First-principles data

Crystal  Symmetry  observed  Functional  Remark  E_form [eV/atom]
RuPb₄P₄  P1, no. 1  -  hybrid DFT (HSE06)  -  0.05
CuAu  P6/mmm, no. 191  CuAu (phase not stated): formation enthalpy = -4.46 kcal/mol (298.15 K)  PET-OMat-S (machine-learned potential)  -  0.08
YZn₂SbO₆  R3, no. 146  -  SevenNet-0 (machine-learned potential)  -  -2.00
Ni₆Cu₂C  Fm-3m, no. 225  -  revTPSS  -  0.03
Ti₃AlN  P4/mbm, no. 127  -  DFT (PBEsol)  -  -1.05
PtNi₃Ge₂  P4mm, no. 99  -  DFT (r2SCAN)  -  -0.30
Pd2CuAl  I4/mmm  -  DFT (LDA)  -  -0.66
WReTeSe₃  Pmn2₁, no. 31  -  hybrid DFT (HSE06)  doubtful: it includes the strain energy of another functional's geometry  -0.26
Ba3MgO4  Cmmm  -  DFT (LDA)  doubtful: it includes the strain energy of another functional's geometry  -2.67
ordered CuIn₀.₅Ga₀.₅O₂  Pnnm, no. 58  -  DFT (r2SCAN)  -  -1.39
ordered Cs₀.₂₅Rb₀.₂₅K₀.₅O  C2, no. 5  -  DFT (r2SCAN)  -  -1.14
ScZn₃AlO₆  R3m, no. 160  -  MACE-MPA-0 (machine-learned potential)  -  -2.39
NbMoSi₄C₆  P3m1, no. 156  -  BLYP  doubtful: it includes the strain energy of another functional's geometry  0.00
WMo₂S₂Se₄  Cm, no. 8  -  r2SCAN+D3(BJ)  -  -0.82
Sr4AsP  Cmcm  -  r2SCAN+SOC  -  -1.00
TaIrCu  Imm2, no. 44  -  DFT (r2SCAN)  -  -0.39
NaLaAuAs  F-43m, no. 216  -  WC  -  -0.79
ScZr₂Ge₆  P6/mmm, no. 191  -  LAK  doubtful: it includes the strain energy of another functional's geometry  -0.04
PtRh₂Ga  Cmmm, no. 65  -  RPA@r2SCAN  -  -0.38
K₂Na₄BiAs  Pmm2, no. 25  -  DFT (PBEsol)  -  -0.36
SrLaRu  Cmcm, no. 63  -  hybrid DFT (HSE06)  -  -0.03
Ti₂Pt₂InSb  I-42d, no. 122  -  r2SCAN+SOC  -  -0.89
dititanium nitride  R-3m, no. 166  Ti2N (P42/mnm): formation enthalpy = -397.4 kJ/mol, or -1.373 eV/atom (handbook value quoted as experimental)  PET-OMAD-S (machine-learned potential)  -  -1.46
nickel ditelluride  Pnnm, no. 58  NiTe2 (P-3m1): formation enthalpy = -21 kcal/mol (298 K)  DFT (PBEsol)  -  -0.21